{"compound": "lutetium sesquisulfide (Lu₂S₃)", "space_group": "R-3m, #166", "method": "r2SCAN+D3(BJ)", "atomic volume [Å3/atom]": 25}
{"compound": "Ni₃Ir", "space_group": "Immm, #71", "method": "DFT-PBEsol", "atomic volume [Å3/atom]": 11}
{"compound": "PbGe₃Te₄", "space_group": "R3m, #160", "method": "DFT (r2SCAN)", "atomic volume [Å3/atom]": 31}
{"compound": "niobium(IV) sulfide (NbS₂)", "space_group": "P6₃/mmc, #194", "method": "rev-vdW-DF2", "atomic volume [Å3/atom]": 19}
{"compound": "Hf₇Ru", "space_group": "I4/mmm, #139", "method": "DFT (LDA)", "atomic volume [Å3/atom]": 19}
{"compound": "MnPt₆In", "space_group": "P4/mmm, #123", "method": "SevenNet-0 (machine-learned potential)", "atomic volume [Å3/atom]": 16}
{"compound": "copper difluoride (CuF₂)", "space_group": "Pa-3, #205", "method": "BEEF-vdW", "atomic volume [Å3/atom]": 11, "measured": "CuF2 (P21/c): volume 11.45 Å³/atom (diffraction)"}
{"compound": "Sc₂Cu₉Ga", "space_group": "P4/mmm, #123", "method": "DFT (r2SCAN)", "atomic volume [Å3/atom]": 13}
{"compound": "Fe₆Cu₃PdNi₂", "space_group": "P4/mmm, #123", "system": "-1.5% biaxial strain parallel to (001)", "method": "DFT (r2SCAN)", "atomic volume [Å3/atom]": 12}
{"compound": "SnSiP2", "space_group": "I-42d", "method": "DFT (r2SCAN)", "atomic volume [Å3/atom]": 22}
{"compound": "Mg₂ZrGeO₆", "space_group": "R3, #146", "method": "hybrid DFT (HSE06)", "atomic volume [Å3/atom]": 10}
{"compound": "CH7N7O4", "space_group": "Pc", "system": "-1% biaxial strain in the (001) plane", "method": "r2SCAN+D4", "atomic volume [Å3/atom]": 9, "measured": "unstrained CH7N7O4 (Pc): volume 9.59 Å³/atom (293 K, diffraction)"}
{"compound": "Mn₃Al₂B₂", "space_group": "Cmmm, #65", "system": "nonmagnetic calculation", "method": "DFT-PBEsol", "atomic volume [Å3/atom]": 10}
{"compound": "dolomite CaMgC₂O₆", "system": "uniaxial strain ε = +1.6% along [11-20]", "method": "DFT-PBEsol", "atomic volume [Å3/atom]": 11, "measured": "unstrained CaMgC2O6 (R-3): volume 10.65 Å³/atom (diffraction)"}
{"compound": "ordered SnS₀.₅Se₁.₅", "space_group": "C2/m, #12", "system": "C2/m-ordered, unlike-pair fraction 46%", "method": "SevenNet-l3i5+D3(BJ) (machine-learned potential)", "atomic volume [Å3/atom]": 31}
{"compound": "Sr₃Hf₂Se₇", "space_group": "I4/mmm, #139", "method": "DFT (r2SCAN)", "atomic volume [Å3/atom]": 29}